PET-OMat-S (machine-learned potential) run on monoclinic Al3Ga2YN6 (Cm, no. 8) (remark: without LO-TO splitting) finished: top optical phonon = 728 cm-1
MACE-MPA-0 (machine-learned potential) run on tetragonal Cd2AgCCl (P4/mmm, no. 123) (remark: without LO-TO splitting) finished: top optical phonon = 475 cm-1
MACE-MPA-0 (machine-learned potential) run on hexagonal sodium arsenide (Na3As) (P6_3/mmc, no. 194), at the lattice parameters of Na3Sb (remark: without LO-TO splitting) finished: top optical phonon = 162 cm-1
GGA-PBEsol run on cubic cadmium oxide (CdO) (F-43m, no. 216), biaxial ε∥ = -1.5%, (001) plane (remark: without LO-TO splitting) finished: top optical phonon = 354 cm-1; vs experimental value: unstrained CdO (rocksalt, Fm-3m): highest zone-centre phonon = 262 cm⁻¹ (infrared measurements)